1. HgZn₂Te₃ (Pm, #6): DFT-HSE06 calculated widest gap in the density of states around EF 1.244 eV, calculated E_LUMO − E_HOMO 1.244 eV
2. α-cristobalite-type BeF₂, chlorine substitutional on fluorine, 1 in 16: mBEEF calculated widest gap in the density of states around EF 7.072 eV, calculated E_LUMO − E_HOMO 7.072 eV
3. Y3RuO6 (R-3), neutral Ru vacancy (site 2 of 2), 40-atom cell: DFT-PBEsol (remark: doubtful: the moment doesn't fit the electron count, so bands are partly filled on this k-mesh) calculated widest gap in the density of states around EF 2.309 eV, calculated E_LUMO − E_HOMO 0.000 eV
4. Ruddlesden–Popper Sr₃Ti₂O₇ (I4/mmm, #139), magnesium substitutional on titanium, 1 in 8: B3PW91 calculated widest gap in the density of states around EF 2.139 eV, net μ_spin per cell 2 μ_B, largest on-site spin moment 0.395 μ_B; vs measured: undoped Sr3Ti2O7 (I4/mmm): band gap 3.14 eV (powder, UV-visible diffuse reflectance)
5. Ga₄Al₃N₇ (R3m, #160), oxygen substitutional on nitrogen (site 1 of 7), 14.3% O: DFT-PBEsol calculated widest gap in the density of states around EF 0.962 eV, calculated E_LUMO − E_HOMO 0.000 eV
6. Al₂BP₂As (I-4m2, #119): HSE12 calculated widest gap in the density of states around EF 1.675 eV, calculated E_LUMO − E_HOMO 1.675 eV
7. In₇GaSe₄S₄ (P3m1, #156): r²SCAN+rVV10 calculated widest gap in the density of states around EF 0.961 eV, calculated E_LUMO − E_HOMO 0.961 eV
8. RbB₂NbO₆ (Pmn2₁, #31): vdW-DF calculated widest gap in the density of states around EF 3.300 eV, calculated E_LUMO − E_HOMO 3.300 eV
9. SrTe₂ (Pnma, #62), selenium substitutional on tellurium (8-fold site), 12.5% Se: GW (G₀W₀@r²SCAN) calculated widest gap in the density of states around EF 0.867 eV, calculated E_LUMO − E_HOMO 0.867 eV
10. In6Ga2P3As5 (P1): DFT-HSE06 calculated widest gap in the density of states around EF 0.816 eV, calculated E_LUMO − E_HOMO 0.816 eV
11. YInAl₂N₄ (I-4, #82), neutral yttrium vacancy, 40-atom cell: DFT-HSE06 (remark: doubtful) calculated widest gap in the density of states around EF 1.148 eV
12. zinc-blende BP (F-43m), Cu substituting for B, 6.25% Cu: DSH calculated widest gap in the density of states around EF 1.054 eV, calculated E_LUMO − E_HOMO 0.000 eV; vs measured: undoped BP (zinc blende, F-43m): band gap 2.0 eV